Simulation summary

Crystal; Symmetry; Functional; Atomic volume [Å³ per atom]; measured
RbHf2N3; P-3m1, #164; r2SCAN+rVV10; 14; -
Y3Al4C5; P3m1, #156; r²SCAN; 14; -
Rh3Ir2Sn2P; I4mm, #107; r²SCAN; 18; -
Ca3V2O8; C2/m; r²SCAN; 13; -
Cs3As2Cl9; P-3m1, #164; r2SCAN+rVV10; 30; -
Nb2TeSe2O13; C2, #5; HSE06+D3; 14; -
BaTi3S6; P-31m, #162; GGA-PBE; 24; -
KHgF3; R3m, #160; r²SCAN; 19; KHgF3 (Cmmm): volume 17.15 Å³/atom (diffraction)